DFT results

MnLi$_{2}$F$_{6}$ (P4$_{2}$/mnm, no. 136)
functional: r2SCAN
remark: doubtful: it includes the strain energy of another functional's geometry
formation energy from the elements: -2.95 eV atom⁻¹

Cs$_{6}$PAs (P$\bar{6}$m2, no. 187)
functional: PBE+D3(BJ)
formation energy from the elements: -0.21 eV atom⁻¹

GaIn$_{2}$ScN$_{4}$ (Cm, no. 8), pressurized to 5 GPa
functional: PBEsol
electron effective mass m*: 0.15 m_e

NiCo$_{2}$Mn (Pmma, no. 51), +2% uniaxial strain parallel to [010]
functional: PBE
net spin moment: 1.36 Bohr magnetons per atom

LiAg$_{5}$F$_{6}$ (P$\bar{3}$m1, no. 164)
functional: PBE
remark: doubtful
DOS within ~0.4 eV of E$_{F}$: 0.076 states/eV per atom

rutile TaO$_{2}$
functional: r2SCAN
DOS within ~0.2 eV of E$_{F}$: 0.365 states/eV per atom

AlYO$_{3}$ (R$\bar{3}$c, no. 167), (0001)-plane biaxial strain: -1.5%
functional: HSE06@PBE
calculated bandgap: 7.04 eV

Ni2AuSn (F-43m)
functional: PBE
DOS within ~0.2 eV of E$_{F}$: 0.634 states/eV per atom
average electron speed at the Fermi level: 5.731 10⁵ m/s

FeB-type PtY, -2.4% uniaxial strain parallel to [001]
functional: PBE
DOS within ~0.2 eV of E$_{F}$: 0.575 states/eV per atom

alpha-MoO$_{3}$
functional: rVV10
volume per atom: 12.9 A^3/atom
experimental value: volume = 12.69 Å³/atom (diffraction)

Zr3CN2 (P-3m1)
functional: MACE-MPA-0 (machine-learned potential)
volume per atom: 12.5 A^3/atom

B2 AuLi, +3% shear deformation between [001] and [110]
functional: AM05
remark: doubtful
average electron speed at the Fermi level: 8.760 10⁵ m/s

Hf2TaC3 (P-3m1)
functional: LDA
volume per atom: 11.5 A^3/atom

KCu4As2 (R-3m), +1.5% biaxial strain in the (0001) plane
functional: PW91
volume per atom: 18.8 A^3/atom

InGa3Te4 (P3m1)
functional: GW (G0W0 from PBE)
calculated lowest direct bandgap: 0.943 eV

Ti₂MoWSi₈ (C222, orthorhombic)
functional: MACE-MPA-0 (machine-learned potential)
volume per atom: 13.7 A^3/atom